Simulation summary

* ThIrAl (P-62m): r²SCAN formation energy per atom -1.0 eV per atom
* zircon scandium vanadate: r2SCAN+rVV10 formation energy per atom -3.2 eV per atom
* Si2BAs (I-42d, no. 122): r2SCAN+rVV10 formation energy per atom -0.1 eV per atom
* Be15TlGe16P32 (P-4): r²SCAN formation energy per atom -0.3 eV per atom
* LiBiBr4 (P2/c, no. 13): r²SCAN formation energy per atom -1.1 eV per atom
* Mn5Rh (Cmmm, no. 65): r²SCAN formation energy per atom -0.2 eV per atom
* YRu2Ge2 (I4/mmm, no. 139): r²SCAN formation energy per atom -0.7 eV per atom
* Ti5TaB3 (C2/m, no. 12): r²SCAN formation energy per atom -0.3 eV per atom
* Ba7Cu24MgO32 (Fmm2, no. 42): HSE06 formation energy per atom -1.2 eV per atom
* CuZn8Al15O32 (R-3m): r2SCANh formation energy per atom -2.8 eV per atom
* TiTaC2 (R-3m): r²SCAN formation energy per atom -0.9 eV per atom
* FePd4 (I4/m, no. 87): r²SCAN formation energy per atom -0.1 eV per atom
* Hg2Cd2ZnTe5 (I-4m2, no. 119): r²SCAN formation energy per atom -0.4 eV per atom
* BaSe2S (P-421m, no. 113): r2SCAN+rVV10 formation energy per atom -1.2 eV per atom
* sodium bismuth sulfide (NaBiS2) (R-3m, no. 166): r2SCAN+rVV10 formation energy per atom -0.9 eV per atom
* Bi3InS6 (P21/m): r²SCAN formation energy per atom -0.5 eV per atom
* Cu16MnFe8Si7Se32 (C2, no. 5): r²SCAN formation energy per atom -0.4 eV per atom
* Fe5Al6 (Immm, no. 71): r²SCAN formation energy per atom -0.2 eV per atom
* BaAgBi (P63/mmc): r2SCAN+rVV10 formation energy per atom -0.8 eV per atom
* Ag2HgO2 (P43212, no. 96): r²SCAN formation energy per atom -0.3 eV per atom
* ZrAl8C7 (R-3m, no. 166): HSE06 formation energy per atom -0.3 eV per atom
* CaCu4P2 (P42/mnm, no. 136): r²SCAN formation energy per atom -0.5 eV per atom
* CuIn5Se4S4 (P-42m, no. 111): r²SCAN formation energy per atom -0.7 eV per atom
* ordered Hg0.75Zn0.25Se (I-42m, no. 121): r²SCAN formation energy per atom -0.4 eV per atom
* MnGa7Rh8F48 (P-1, no. 2): r2SCAN0 formation energy per atom -2.5 eV per atom
* Cs2PtSe2 (Immm): r2SCAN+rVV10 formation energy per atom -1.1 eV per atom
* HgGa4P4Se (R3m, no. 160): r²SCAN formation energy per atom -0.4 eV per atom
* Ba7Sr(O2)8 (I-42m): PBE0 formation energy per atom -1.9 eV per atom
* ZrSe5 (Cmcm, no. 63): r2SCAN+rVV10 formation energy per atom -0.8 eV per atom
* Zn2Ge2AsP3 (C2, no. 5): r2SCANh formation energy per atom -0.3 eV per atom
* GdPd3 (Pm-3m, no. 221): r²SCAN formation energy per atom -0.9 eV per atom; vs expt.: formation enthalpy = -319 kJ/mol (powder, direct synthesis calorimetry)
* TaNiP2 (Pnma): r²SCAN formation energy per atom -0.7 eV per atom